compound	symmetry	case	experimental value	theory	remark	result
yavapaiite-type BaMoP₂O₈	-	ε_biax = -0.8% in the (001) plane	-	DFT-PBEsol	doubtful	density of states within about 0.4 eV of the Fermi level 0.247 states/eV per atom; spin polarisation near the Fermi level 99.30 %
RhCo3	Cmmm	-	-	rSCAN	-	density of states within about 0.2 eV of the Fermi level 0.863 states/eV per atom; mean Fermi velocity 3.768 10⁵ m/s; spin polarisation near the Fermi level -60.27 %; largest spin moment on one atom 2.014 μB
cubic lithium antimonide	-	-	volume 17.75 Å³/atom (diffraction)	MACE-MPA-0 (machine-learned potential)	-	volume 17.6 Å³ per atom
β-quartz silica	-	ε_biax = +4.5% in the (0001) plane	-	PET-OMat-S (machine-learned potential)	-	energy relative to the unstrained cell 25.10 meV/atom; mean in-plane stress, positive in tension 6.312 GPa
ordered Nb₀.₂₅Ta₀.₇₅Si	Pmm2, No. 25	-	-	DFT-PBE	-	density 9.669 g/cm³; mean distance to the nearest neighbour 2.668 Å; lattice constant a 3.257 Å; lattice constant b 8.006 Å; lattice constant c 4.927 Å; mean distance from the Nb site to its 10 nearest neighbours 2.783 Å
θ-Ga₂Cu	-	in the unit cell of Al₂Cu	-	PET-OMat-S (machine-learned potential)	-	bulk modulus 84 GPa
Co₃Ni₂Si₁₀	I4/mmm, No. 139	ε_biax = -1.6% in the (110) plane	-	DFT-PBE	-	volume 12.8 Å³ per atom
CoNi₃Si₄	Pm, No. 6	ε_biax = +1.5% in the (010) plane	-	CHGNet 0.3.0 (machine-learned potential)	doubtful: it relaxed to a cell whose proportions differ from the given one's by over 8%	energy relative to the unstrained cell 1.400 meV/atom; mean in-plane stress, positive in tension 0.942 GPa
Mg₆SeSTe₄	P3, No. 143	-	-	SevenNet-l3i5 (machine-learned potential)	-	energy of formation -1.01 eV per atom
TaTi3Si4	Pmm2	on the lattice of ZrTi3Si4	-	TPSS	-	density of states within about 0.2 eV of the Fermi level 0.623 states/eV per atom
Co₃PdSi₄	R3, No. 146	ε_biax = +2% in the (101̄0) plane	-	DFT-PBE	doubtful	mean in-plane stress, positive in tension 6.046 GPa
antimony trisulfide	-	two-dimensional structure, biaxial in-plane strain ε = +2.4%	-	HSE06@PBE	-	computed smallest direct gap 2.033 eV
ZrTa₂C₃	P3̄m1, No. 164	-	-	DFT-PBEsol	-	energy of formation -0.80 eV per atom
Pb₅C₄Ge	R3m, No. 160	-	-	PET-OMAD-S (machine-learned potential)	-	lowest optical phonon at the zone centre (negative if imaginary) 23.10 cm⁻¹
Fe2PdMn	P3m1	-1% biaxial strain in the (0001) plane	-	DFT-PBEsol	not the ground state; doubtful	strain normal to the (0001) plane 0.521 %
CrMnO₃	R3̄, No. 148	-	-	MACE-MPA-0 (machine-learned potential)	without LO-TO splitting	top optical phonon 477 cm⁻¹